Task: estimate the DFT (LDA) result for wurtzite boron phosphide (+2.4% biaxial strain in the (11-20) plane).
Answer: calculated smallest direct gap 2.507 eV
When BP (F-43m) is measured, the smallest direct gap is 4.25 eV (film, photo- and electroreflectance).

Q: What does DFT (PBEsol) give for Sc2AlN3 [P-3m1] (+3% biaxial strain in the (10-10) plane)?
A: The volume is 10.7 Å³/atom.

Q: What does PET-OMAD-S (machine-learned potential) give for RuOs3Al4 [Im-3m]?
A: The volume is 13.3 Å³/atom.

Q: What does BLYP give for CsCl-type cobalt aluminide?
A: The density of states within about 0.2 eV of the Fermi level is 0.463 states/eV per atom, the Drude plasma energy (mean over directions) is 3.981 eV and the resistivity times mean free path, ρλ (mean over directions) is 16.96 10⁻¹⁶ Ω m².

Task: estimate the DFT (r2SCAN) result for Cu3TaS4 (copper tantalum sulfide) [I-42m].
Answer: formation energy -0.68 eV/atom

Task: estimate the WC result for omeiite (OsAs2) [Pnnm].
Answer: calculated smallest direct gap 0.907 eV

Q: What does DFT (PBEsol) give for Ba2CuO2Cl [R-3m]?
A: The bulk modulus is 48 GPa.

Task: estimate the PET-MAD-S 1.6 (machine-learned potential) result for CuAl6 [R-3].
Answer: formation energy -0.03 eV/atom

Q: What does DFT (PBEsol) give for zinc-blende GaP [F-43m]?
A: The volume is 20.1 Å³/atom.
Experimentally, GaP (F-43m) has a volume of 20.24 Å³/atom (diffraction).

Task: estimate the DFT (PBEsol) result for ordered Ga0.5Al0.5N [R-3m] (-1% biaxial strain in the (11-20) plane).
Answer: shear modulus (Hill average) 189.0 GPa, Young's modulus (Hill average) 458.3 GPa, energy relative to the unstrained cell 3.653 meV/atom, mean in-plane stress, positive in tension -6.241 GPa and Poisson's ratio (Hill average) 0.212

Q: What does PET-OMAD-S (machine-learned potential) give for ordered In0.25Ga0.75Sb [P-4m2]?
A: The shear modulus (Hill average) is 23.53 GPa, the Young's modulus (Hill average) is 60.30 GPa, the elastic constant C11 is 82.86 GPa, the elastic constant C12 is 19.39 GPa, the elastic constant C13 is 35.63 GPa and the elastic constant C33 is 66.82 GPa.

Q: What does DFT (PBEsol) give for MgPbS2 [P4/mmm]?
A: The transverse speed of sound in a polycrystal is 2.603 km/s and the elastic Debye temperature is 306.3 K.